First-principles data

At the DFT (PBE) level, NbTaAl$_2$O$_8$ in Cm (-1.2% biaxial strain in the (010) plane) shows a volume per atom of 11.9 A^3/atom.

According to DFT (PBEsol), ScB$_2$AlN$_4$ in P$\bar{4}$2m (remark: doubtful: it includes the strain energy of another functional's geometry) has an enthalpy of formation of -0.92 eV atom⁻¹.

According to rev-vdW-DF2, Pb$_2$CGe in P3m1 (at 4 GPa) has an a-axis lattice constant of 3.532 Å, a lattice constant c of 25.02 Å, a volumetric mass density of 9.193 g/cm3, an average distance from each atom to its closest neighbor of 2.519 Å, a shortest Ge nearest-neighbour distance of 2.765 Å and a longest Ge bond length in the first coordination shell of 3.113 Å.

At the HSE06@PBE level, YAlN2 in R3m shows a calculated smallest direct gap of 3.623 eV.

At the MACE-MPA-0 (machine-learned potential) level, Co$_3$Mg$_2$O$_5$ in Imm2 shows a Hill-averaged shear modulus G$_H$ of 52.44 GPa, an E$_{Hill}$ of 139.8 GPa, a ν (Hill average) of 0.333, a polycrystalline P-wave velocity of 7.115 km s⁻¹, a transverse sound velocity v$_t$ of the polycrystalline aggregate of 3.557 km s⁻¹ and a Debye temperature (elastic) of 515.5 K.

According to DFT (PBE), tetragonal perovskite lead titanate (-1% biaxial strain in the (110) plane) has a strain perpendicular to the (110) plane of 0.429 %.

At the GFN1-xTB (tight binding) level, SiGe in Pm shows a volume per atom of 23.1 A^3/atom.

According to optB86b-vdW, ZrSiC2 in Cm has a m$_h$* (harmonic average over directions) of 1.625 m0.

According to DFT (PBEsol), Cs$_2$IBr in Fm$\bar{3}$m has an a-axis lattice constant of 8.789 Å, a volumetric mass density of 4.623 g/cm3, an average distance from each atom to its closest neighbor of 3.806 Å, a shortest I nearest-neighbour distance of 3.806 Å and a longest I bond length in the first coordination shell of 3.806 Å.

At the PBE+D3(BJ) level, ZrHfBr$_8$ in P2 (remark: doubtful) shows a m$_h$* (harmonic average over directions) of 1.310 m0.

At the DFT-LDA level, hexagonal potassium antimonide (+2% biaxial strain in the (0001) plane) shows a volume per atom of 40.9 A^3/atom. As measured, unstrained K3Sb (P63/mmc) has a volume of 42.02 Å³/atom (diffraction).

According to DFT (PBEsol), ZrGeO4 in I-4m2 has a m$_e$* of 0.60 m0.